Hf3AlO [Pm-3m] / GGA-PBE / net magnetization: 0.00 μB per atom
S3O4Cl6 [C2] / r2SCAN+D4 / atomic volume: 22.7 A^3/atom
TlTaB2O6 [Ama2] / r²SCAN / atomic volume: 14.0 A^3/atom
Fe3O3(BO3) [P63/m] / r²SCAN / maximum local magnetic moment: 3.64 μ_B / magnetization: 0.00 T / energy by which FM order is favored over the best competing order: -328 meV per magnetic atom
Fr2CuIr(CN)6 [Fm-3m] / r2SCAN+rVV10 / atomic volume: 19.0 A^3/atom
RbMo2Br4Cl3 [P2/c] / r2SCAN+rVV10 / maximum local magnetic moment: 1.72 μ_B / magnetization: 0.00 T
KLuSe2 [I41/amd], no spin / r²SCAN / atomic volume: 27.3 A^3/atom
MnPt(CN)3 [C2/m] / GGA-PBEsol / net magnetization: 0.00 μB per atom
Ni3In2S2 [P-3m1], no spin / r²SCAN / crystal density: 6.10 g cm⁻³ / cohesive energy (E_coh): 3.79 eV/atom / Fermi-level density of states: 0.43 per eV per atom
ScFeC [P-62m] / GGA-PBE / crystal density: 5.81 g cm⁻³ / E_hull (compound itself excluded from the hull): 134 meV per atom / cohesive energy (E_coh): 5.86 eV/atom / Fermi-level density of states: 0.49 per eV per atom
Na2SrBi2O5 [C2] / r2SCAN+rVV10 / heat of formation: -1.79 eV/atom
K3BiCl6 [P42/m] / r2SCAN+rVV10 / crystal density: 3.09 g cm⁻³ / E_hull (compound itself excluded from the hull): 24 meV per atom / cohesive energy (E_coh): 3.22 eV/atom
Ba2CuO3 [Immm] / r²SCAN / heat of formation: -2.15 eV/atom
BeB [P4/nmm] / r²SCAN / net magnetization: 0.00 μB per atom
BaNiF5 [P4/mmm] / r2SCAN+U / atomic volume: 15.3 A^3/atom
CuBS2 [C222] / r2SCANh / calculated band gap: 2.55 eV; vs experimental value: CuBS2 (I-42d): band gap 3.61 eV (powder, UV-Vis diffuse reflectance)
AgSn2As2 [R-3m] / r²SCAN / heat of formation: 0.04 eV/atom
Ba4Cu3ZrO9 [Pm-3n] / HSE / calculated minimum direct band gap: 3.12 eV
BaMnAsH [P4/nmm] / r²SCAN / crystal density: 5.12 g cm⁻³ / E_hull (compound itself excluded from the hull): -37 meV per atom / cohesive energy (E_coh): 3.51 eV/atom
Ni3Os2Si2O12 [C2/m] / GGA-PBE / atomic volume: 9.6 A^3/atom
Zr2Nb3Si4 [P41212] / r²SCAN / atomic volume: 16.7 A^3/atom
KCuAs [P63/mmc] / r²SCAN / crystal density: 3.99 g cm⁻³ / E_hull (compound itself excluded from the hull): 83 meV per atom / cohesive energy (E_coh): 2.85 eV/atom / Fermi-level density of states: 0.68 per eV per atom
RaCd2As2 [P63/mmc] / HSE / net magnetization: 0.00 μB per atom
LaPrFe2O6 [Pmc21] / r2SCAN+U / crystal density: 6.66 g cm⁻³ / E_hull (compound itself excluded from the hull): 0 meV per atom